DFT results

Pb₄(BO₃)₂(SO₄) (P2₁/c); PBE0; calculated least direct gap: 5.06 eV [measured: band gap = 4.03 eV (monoclinic)]
cotunnite-type lead dibromide (Pnma), on the r2SCAN+rVV10 structure; HSE06; calculated least direct gap: 4.18 eV [measured: band gap = 4.1 eV (8 K, two-photon excitation spectroscopy)]